{"formula": "Cd₃Mn₂Te₅", "sg": "I4̄m2", "xc": "r²SCAN+rVV10", "formation energy relative to the convex hull [meV/atom]": 12, "energy of cohesion [eV per atom]": 2.87, "mass density [g/cm3]": 5.45, "spin-orbit-corrected formation energy per atom [eV per atom]": -0.517}
{"formula": "Ca₆CuAg₂", "sg": "Immm", "xc": "DFT (r2SCAN)", "Ca 3d partial density of states at the Fermi level per eV per Ca atom": 0.69, "Cu 3d partial density of states at the Fermi level per eV per Cu atom": 0.049, "Ag 4d partial density of states at the Fermi level per eV per Ag atom": 0.025}
{"formula": "BaMo₆Te₃S₃", "sg": "P6̄", "xc": "hybrid DFT (HSE06)", "theoretical minimum direct band gap [eV]": 0.16, "theoretical SOC-corrected band gap [eV]": 0.11, "theoretical smallest direct gap including spin–orbit coupling (SOC) [eV]": 0.16}
{"formula": "lutecium (Lu)", "sg": "R3̄m", "xc": "DFT (r2SCAN)", "ωp [eV]": 3.04, "rms band velocity at the Fermi level [×10⁵ m/s]": 3.88, "ρ·λ [×10⁻¹⁶ Ω m²]": 21.4, "lowest free-carrier plasma energy [eV]": 1.91, "maximum plasma frequency [eV]": 3.46, "best-axis ρλ [×10⁻¹⁶ Ω m²]": 16.7}
{"formula": "barium titanium trisulfide (BaTiS₃)", "sg": "P2₁/m", "xc": "r²SCAN with spin–orbit coupling", "valence-band spin splitting [meV]": 0.00, "VB spin-splitting coefficient α [eV Å]": 0.00, "spin splitting ΔCB [meV]": 0.00, "SOC-induced spin-splitting parameter α (conduction band) [eV Å]": 0.00}
{"formula": "Hf₂InB", "sg": "R3̄m", "xc": "DFT (r2SCAN)", "CIELAB lightness L*": 74, "CIELAB a*": -2, "color parameter b*": 0.00, "chroma C*": 2}
{"formula": "copper indium disulfide (CuInS₂)", "sg": "R3m", "xc": "DFT (r2SCAN)", "ΔHf [eV per atom]": -0.57, "experiment": "CuInS2 (I-42d): formation enthalpy = -221.7 kJ/mol"}
{"formula": "K3Ni2PaO6", "sg": "C2/m", "xc": "r²SCAN+U", "electron effective mass along [101] [m₀]": 16, "electron mass 8° off the [101̄] direction [m₀]": 45}
{"formula": "EuHPO4", "sg": "P21/c", "xc": "DFT (r2SCAN)", "theoretical minimum direct band gap [eV]": 0.78}
{"formula": "Hf₂Zr₆Pd₃Ag", "sg": "P4/mmm", "xc": "DFT (r2SCAN)", "optical dielectric constant (real part, 633 nm)": -4.2, "imaginary part of the dielectric constant at a wavelength of 633 nm": 30}
{"formula": "CaIn₂I₈", "sg": "C2/m", "xc": "r²SCAN+rVV10", "formation energy relative to the convex hull [meV/atom]": 29, "energy of cohesion [eV per atom]": 2.66, "mass density [g/cm3]": 4.49, "spin-orbit-corrected formation energy per atom [eV per atom]": -0.909}
{"formula": "Y₃Mg₃Ag₂Au", "sg": "P6̄2m", "xc": "DFT (r2SCAN)", "imaginary part of the interband dielectric function at 3 eV": 7.3, "imaginary part of the interband dielectric function at 5 eV": 4.9}
{"formula": "Ti₂V₃Mn", "sg": "R3̄m", "xc": "DFT (r2SCAN)", "modulus of rigidity [GPa]": 55.1, "tensile modulus [GPa]": 150, "Poisson's coefficient ν": 0.36, "mass density [g/cm3]": 5.94, "bulk modulus −V(∂P/∂V) [GPa]": 178, "A^U": 0.27}
{"formula": "Rb₂UBr₄Cl₂", "sg": "C2/m", "xc": "r²SCAN+U", "electron DOS effective mass [m₀]": 9.7, "conduction band effective density of states Nc at 300 K [per cm³]": 7.6e+20, "energy separation to the next conduction band of the same spin [eV]": 0.00, "E_CBM(opposite spin) − E_CBM [eV]": 0.93, "hole eff. mass [m₀]": 5.9, "m*_DOS,h [m₀]": 3.0}
{"formula": "SrSbF₇", "sg": "P1̄", "xc": "DFT (r2SCAN)", "Sb quadrupolar coupling magnitude [MHz]": 75.6, "highest-frequency Sb NQR line [MHz]": 22.6}
{"formula": "CaYRh₄Ge₄", "sg": "P4/mmm", "xc": "DFT (r2SCAN)", "CIELAB lightness L*": 75, "CIELAB a*": 2, "color parameter b*": 8, "chroma C*": 8}